Simulation summary

| Formula | Space group | experiment | Functional | Result |
|---|---|---|---|---|
| cobalt niobate | Pbcn | - | revPBE | m_spin(Co) 2.48 Bohr magnetons |
| brownmillerite-type Sr2Co2O5 | Ima2 | ordered moment = 3.12 μB (for Co, give or take 0.13, the larger of two, on the octahedral site, at 10 K, by neutron diffraction, on a powder) | r2SCAN | m_spin(Co) 2.71 Bohr magnetons; m_spin(O) 0.31 Bohr magnetons |
| dicobalt boride | I4/mcm | ordered moment = 0.76 μB (tetragonal I4/mcm, for Co, magnetization) | BLYP | m_spin(Co) 1.11 Bohr magnetons |
| YCo3B2 | P6/mmm | - | LDA | m_spin(Co) 0.00 Bohr magnetons |